First-principles data

formula; space group; case; theory; remark; result; observed
AlPtCa (1 0 0); P4/nmm; 8.4-Å-thick slab; r2SCAN; -; surface energy per unit area 1.08 J/m²; -
AlGaAu₂Ba; Cmme; cadmium on the gold site (4-fold site), sublattice concentration 1/12; LDA; doubtful: it includes the strain energy of another functional's geometry; energy of substitution 0.87 eV; -
ordered YIn₀.₅Al₀.₅N₂; Pm; silicon on the aluminum site, sublattice concentration 1/4; BLYP; doubtful: it includes the strain energy of another functional's geometry; energy of substitution 1.46 eV; -
In₃Ag₂ (1 0 0); P4/mbm; 7.5-Å-thick slab; vdW-DF-cx; doubtful; D(E) averaged from about 0.2 eV below to about 0.2 eV above EF 0.408 states/eV per atom; -
Heusler Co₂MnGe; -; zinc on the manganese site, sublattice concentration 1/8; r2SCAN; -; "unit-cell edge length a 5.686 Å; average distance from the impurity site to the 8 nearest atoms 2.474 Å; change in cell volume per atom 0.030 %"; -
HgNiF₆; R3̄; gallium on the mercury site, sublattice concentration 1/4; TPSS; -; "total magnetization of the cell 1 μB; highest spin magnetic moment among all atomic sites 0.313 μB"; -
ZrSe₂; P6₃mc; -; rev-vdW-DF2; -; volume per atom 25.6 Å³/atom; -
Sr2ZnTeO6; C2/m; Ag substituting for Zn, 1 in 4; HISS; -; "calculated HOMO-LUMO energy gap ΔEHL 2.801 eV; total magnetization of the cell 1 μB; highest spin magnetic moment among all atomic sites 0.633 μB"; -
La₅NS₄ (1 0 0); I4/mmm; 8.1-Å-thick slab; WC; -; workfunction 2.07 eV; -
Ge2Sb4Se3Te5; Cm; I substituting for Se (next to 3 Sb), 1 in 9; r2SCAN+rVV10; -; "unit-cell edge length a 7.265 Å; cell length b 4.187 Å; unit cell dimension c 27.48 Å; average distance from the impurity site to the 3 nearest atoms 3.187 Å; change in cell volume per atom 2.152 %"; -
GaRh₃La₂Si₄; P4̄m2; neutral vacancy on the silicon sublattice (site 1 of 3), 30 atoms/cell; r2SCAN; -; D(E) averaged from about 0.4 eV below to about 0.4 eV above EF 0.519 states/eV per atom; -
VNbI₆; P3̄1m; neutral antisite niobium on the iodine sublattice, 24 atoms/cell; r2SCAN+D3(BJ); -; "average nearest-neighbor outward relaxation at the defect site -0.255 Å; largest displacement of a host atom 0.875 Å"; -
BiNiTe (1 1 0); Pmn2₁; 12.7-Å-thick slab; HSE06; doubtful: it includes the strain energy of another functional's geometry; surface energy per unit area 0.41 J/m²; -
RaPo₃; P4/mbm; arsenic on the polonium site (6-fold site), sublattice concentration 1/24; r2SCAN+D3(BJ); doubtful: it includes the strain energy of another functional's geometry; energy of substitution 1.10 eV; -
In₃AuTi₄; P4/mmm; -; r2SCAN; -; formation energy -0.29 eV atom⁻¹; -
ordered Mg₀.₇₅Zn₀.₂₅S₀.₇₅Te₀.₂₅; Pmm2; -; PBEsol+D3(BJ); -; calculated band gap 1.41 eV; -
Ni₃W₄; Cm; -; r2SCAN+rVV10; doubtful: it includes the strain energy of another functional's geometry; formation energy 0.27 eV atom⁻¹; -
SnHf₃Cd₄O₁₂; P1̄; -; PBEsol; -; "hole effective mass (harmonic mean over directions) 4.210 mₑ; alloy formation enthalpy from the Pnma parent compounds CdSnO₃ and CdHfO₃ -2.653 meV atom⁻¹"; -
InSiO3; P-31m; (11-20) surface, 4.8 Å film; r2SCAN; -; surface energy per unit area 0.90 J/m²; -
GaRh₂CaSi; I4mm; aluminum on the gallium site, sublattice concentration 1/5; BEEF-vdW; -; energy of substitution -0.12 eV; -
AlZr₃C₂ MAX phase; -; germanium on the carbon site, 6.25% Ge-doped; r2SCAN; -; D(E) averaged from about 0.4 eV below to about 0.4 eV above EF 0.278 states/eV per atom; -
ZnZr₂Mg₂ (0 0 1); I4/mmm; 10.3-Å-thick slab; LDA; -; D(E) averaged from about 0.2 eV below to about 0.2 eV above EF 0.777 states/eV per atom; -
Al₃Pt₄Sc; R3̄m; neutral antisite platinum on the scandium sublattice, 32-atom supercell, referenced to the pure elements; N12; doubtful: it includes the strain energy of another functional's geometry; energy of formation 1.78 eV; -
Mn₇Zr₆ (101̄1); R3̄m; 8.4-Å-thick slab; HISS; -; "electron spin polarization in an energy window around EF -16.18 %; highest spin magnetic moment among all atomic sites 3.915 μB"; -
Zr2TiN2; C2/m; (010) surface, 6.9 Å film; HISS; -; workfunction 3.34 eV; -
Al₂CuNiIr₂Zr₂; P4̄m2; -; LDA; -; D(E) averaged from about 0.4 eV below to about 0.4 eV above EF 0.635 states/eV per atom; -
Ni₃Pd₂Pt₂Fe; P2/m; -; r2SCAN; -; formation energy -0.08 eV atom⁻¹; -
Al₂Pd₃Hf (101̄0); P3̄m1; 11.5-Å-thick slab; r2SCAN; -; "average nearest-neighbour interatomic distance 2.593 Å; height difference between the highest and lowest nuclei in the film 10.39 Å; minimum distance between any two atoms 2.484 Å"; -
V4GeSe8; F-43m; -; r2SCAN; -; unit-cell edge length a 10.38 Å; a = 10.159 Å (300 K, X-ray powder diffraction)
Ni₂Co₄FeHf₂; C2; -; r2SCAN; -; "D_calc 11.04 g/cm³; average nearest-neighbour interatomic distance 2.428 Å; unit-cell edge length a 4.675 Å; cell length b 8.146 Å; unit cell dimension c 6.305 Å; conventional unit-cell parameter β 106.4 deg"; -
InAuSr; Pnma; -; r2SCAN; -; volume per atom 26.3 Å³/atom; -
Pt₂MoGe₃; Pmc2₁; neutral vacancy on the germanium sublattice (next to 2 Ge, 2 Mo and 4 Pt), 24-atom supercell, referenced to the pure elements; HSE06; doubtful: it includes the strain energy of another functional's geometry; energy of formation 3.00 eV; -